{"formula": "Ti7CoCu8", "sg": "Pmm2, No. 25", "case": "+3% uniaxial strain along [001]", "xc": "WC", "density of states within about 0.4 eV of the Fermi energy [states/eV per atom]": 0.676}
{"formula": "CB4Cl6O", "sg": "R3m, No. 160", "case": "at 1 GPa", "xc": "rev-vdW-DF2", "remark": "doubtful", "hole eff. mass (directional harmonic avg.) [mₑ]": 5.350}
{"formula": "Pd3Ge", "sg": "P6_3/mmc, No. 194", "xc": "HSE06 hybrid DFT", "average volume per atom [Å³/atom]": 14.7}
{"formula": "TaW2", "sg": "P6_3/mmc, No. 194", "xc": "MACE-MPA-0 (machine-learned potential)", "average volume per atom [Å³/atom]": 17.2}
{"formula": "ZnSbAs", "sg": "P3m1, No. 156", "xc": "r2SCAN meta-GGA", "density of states within about 0.2 eV of the Fermi energy [states/eV per atom]": 0.365}
{"formula": "Mg2AgAu3Cu10", "sg": "Cm, No. 8", "xc": "PET-MAD-S 1.6 (machine-learned potential)", "softest optical mode frequency at q = 0 (negative if unstable) [cm^-1]": 16.05}
{"formula": "CoNi2Cd", "sg": "P4/mmm, No. 123", "xc": "PET-OMat-S (machine-learned potential)", "average volume per atom [Å³/atom]": 13.0}
{"formula": "MnCo3", "sg": "R-3m, No. 166", "xc": "DFT (PBEsol)", "remark": "doubtful", "density of states within about 0.4 eV of the Fermi energy [states/eV per atom]": 1.429, "degree of spin polarisation around E_F [%]": 36.89, "maximum local spin moment [μB]": 2.244, "measured": "Co0.75Mn0.25 (alloy, Fm-3m): ordered moment 0.6 μB (for Co, average moment)"}
{"formula": "CdSeO4", "sg": "Cmcm", "xc": "r2SCAN+rVV10", "calculated E_gap [eV]": 2.69}
{"formula": "Ca2Au2Ga3Al", "sg": "Cm", "case": "+3.6% uniaxial strain along [100]", "xc": "r2SCAN meta-GGA", "maximum first-shell bond length around aluminum [Å]": 2.956, "average transverse strain [%]": -0.594}
{"formula": "Co2PtPd", "sg": "P4/mmm", "case": "+0.5% uniaxial strain along [001]", "xc": "r2SCAN meta-GGA", "density of states within about 0.2 eV of the Fermi energy [states/eV per atom]": 0.778, "degree of spin polarisation around E_F [%]": -62.95, "maximum local spin moment [μB]": 2.164, "element-resolved orbital moment for the most magnetic element [μB]": 0.103, "σ (uniaxial, tension positive) [GPa]": 1.030}
{"formula": "NiAl4", "sg": "I4/m, No. 87", "case": "+1.2% biaxial strain in the (001) plane", "xc": "HSE06 hybrid DFT", "calculated E_gap [eV]": 0.00}
{"formula": "Au2AgSb", "sg": "P4/mmm, No. 123", "xc": "r2SCAN meta-GGA", "⟨v_F⟩ [10⁵ m/s]": 10.20}
{"formula": "Sr2TiBiO6", "sg": "R-3, No. 148", "xc": "HSE06 hybrid DFT", "calculated E_gap [eV]": 0.00}
{"formula": "WMoS3Se", "case": "ultrathin sheet, -1% uniaxial strain in its plane, at right angles to a shortest lattice vector", "xc": "HSE06 hybrid DFT", "calculated E_gap [eV]": 2.19}
{"formula": "MnAuNiAl", "sg": "Pmmm, No. 47", "xc": "HSE06 hybrid DFT", "remark": "not the ground state; doubtful: it relaxed to a cell whose proportions differ from the given one's by over 8%", "formation energy from the elements [eV per atom]": -0.41}
{"formula": "CFN", "sg": "Imm2, No. 44", "case": "at 2 GPa", "xc": "HSE06+D3", "average volume per atom [Å³/atom]": 14.3}
{"formula": "Mg2BiSbO6", "sg": "R-3, No. 148", "xc": "r2SCAN meta-GGA", "strong optical absorption onset E_onset at 10 μm⁻¹ [eV]": 3.632, "reflectivity at 589 nm [%]": 13.71, "589 nm refractive index": 2.176, "imaginary part of the refractive index at 589 nm": 0.000, "193 nm refractive index": 1.833, "imaginary part of the refractive index at 193 nm": 1.180}
{"formula": "Sr2Ca2MgCdP4", "sg": "Cm, No. 8", "case": "+1% uniaxial strain along [100]", "xc": "DFT (PBEsol)", "hole eff. mass (directional harmonic avg.) [mₑ]": 0.371, "elastic strain energy [meV/atom]": 0.482, "σ (uniaxial, tension positive) [GPa]": 0.675}
{"formula": "FeCoZn", "sg": "P6_3/mmc, No. 194", "xc": "PET-OMat-S (machine-learned potential)", "G_VRH [GPa]": 39.10, "isotropic Young's modulus in the Voigt–Reuss–Hill (VRH) scheme [GPa]": 108.2, "elastic stiffness c11 [GPa]": 255.0, "elastic stiffness c12 [GPa]": 156.5, "elastic stiffness c13 [GPa]": 60.79, "elastic stiffness c33 [GPa]": 330.2}
{"formula": "Ag2InCl5", "sg": "Cmcm, No. 63", "xc": "DFT (PBEsol)", "formation energy from the elements [eV per atom]": -0.77}
{"formula": "CaCdGa3", "sg": "I-4m2, No. 119", "xc": "r2SCAN+SOC", "formation energy from the elements [eV per atom]": -0.38}
{"formula": "ordered Ba0.75Ca0.25O", "sg": "Cmmm, No. 65", "xc": "HSE06 hybrid DFT", "calculated E_gap [eV]": 3.20}
{"formula": "GeSiC", "sg": "I-4m2", "xc": "r2SCAN meta-GGA", "density of states within about 0.2 eV of the Fermi energy [states/eV per atom]": 0.106}